(C8H12N2)(C2H2O4) (P-1): theory against experiment

Volume: calculated: r2SCAN+rVV10 8.34 Å³/atom | lab: 8.90 Å³/atom (100 K, diffraction); 8.88 Å³/atom (100 K, diffraction)